Simulation summary

PET-MAD-S 1.6 (machine-learned potential) run on ScAlN2 in R3m, -1.6% uniaxial strain along [1-100] finished: atomic volume = 12.3 Å^3/atom
PBEsol run on gallium(III) phosphide, +0.5% biaxial strain parallel to (001) finished: atomic volume = 20.2 Å^3/atom; vs experiment: unstrained GaP (F-43m): volume 20.24 Å³/atom (diffraction)
AM05 run on aluminium, +0.8% biaxial strain parallel to (111) finished: atomic volume = 16.2 Å^3/atom; vs experiment: unstrained Al (Fm-3m): volume 16.60 Å³/atom (diffraction)
PBE run on breithauptite (NiSb) in P63/mmc finished: atomic volume = 17.7 Å^3/atom; vs experiment: volume 17.22 Å³/atom (diffraction)